{"compound": "Tl3Pu2ZrTe6", "space_group": "C2/m, #12", "method": "DFT-HSE06", "calculated least direct gap [eV]": 0.57}
{"compound": "NaEuAsS4", "space_group": "Ama2, #40", "method": "DFT-HSE06", "calculated least direct gap [eV]": 1.38}
{"compound": "Pb5Ge3O11", "space_group": "P-6", "observed": "Pb5Ge3O11 (P3): band gap 3.2 eV (single crystal, approximate)", "method": "DFT-HSE06", "calculated least direct gap [eV]": 3.46, "calculated band gap with spin-orbit coupling [eV]": 3.24, "calculated least direct gap with spin-orbit coupling [eV]": 3.29}
{"compound": "HfSe3", "space_group": "Cmcm, #63", "observed": "HfSe3 (P21/m): band gap 1.02 eV", "method": "r2SCAN+rVV10", "calculated least direct gap [eV]": 0.76, "calculated band gap with spin-orbit coupling [eV]": 0.31}
{"compound": "KPtH2Cl8", "space_group": "P-1", "method": "DFT-HSE06", "calculated least direct gap [eV]": 1.62, "calculated band gap with spin-orbit coupling [eV]": 1.54}
{"compound": "CsBr2F7", "space_group": "P21/c, #14", "method": "DFT-HSE06", "calculated least direct gap [eV]": 4.57, "calculated band gap with spin-orbit coupling [eV]": 4.57}
{"compound": "NaLaCd2O4", "space_group": "I4/mmm, #139", "method": "DFT-HSE06", "calculated least direct gap [eV]": 1.94, "calculated band gap with spin-orbit coupling [eV]": 1.62}
{"compound": "Na3LiSn2O6", "space_group": "C2/m, #12", "method": "DFT-r2SCAN", "calculated least direct gap [eV]": 3.69, "calculated band gap with spin-orbit coupling [eV]": 3.53}
{"compound": "Sc6RhO12", "space_group": "R-3, #148", "method": "DFT-HSE06", "calculated least direct gap [eV]": 1.47}
{"compound": "CaEu2TeO6", "space_group": "R-3, #148", "method": "DFT-HSE06", "calculated least direct gap [eV]": 1.86}
{"compound": "Ca2CuIrO6", "space_group": "P-1, #2", "method": "r2SCAN+U", "calculated least direct gap [eV]": 0.76, "calculated band gap with spin-orbit coupling [eV]": 0.44}
{"compound": "Ag4I3Br", "space_group": "I-42m, #121", "method": "r2SCAN+rVV10", "calculated least direct gap [eV]": 1.65, "calculated band gap with spin-orbit coupling [eV]": 1.47}
{"compound": "NaLuCl4", "space_group": "Pbcn, #60", "method": "DFT-HSE06", "calculated least direct gap [eV]": 6.51, "calculated band gap with spin-orbit coupling [eV]": 6.43}
{"compound": "BiCrSnO6", "space_group": "P42nm, #102", "method": "DFT-HSE06", "calculated least direct gap [eV]": 1.88, "calculated band gap with spin-orbit coupling [eV]": 1.91}
{"compound": "Bi3AsSe3", "space_group": "P21/m, #11", "method": "DFT-HSE06", "calculated least direct gap [eV]": 0.71, "calculated band gap with spin-orbit coupling [eV]": 0.00}
{"compound": "La2NHTe", "space_group": "I-4m2, #119", "method": "DFT-r2SCAN", "calculated least direct gap [eV]": 1.13, "calculated band gap with spin-orbit coupling [eV]": 0.88}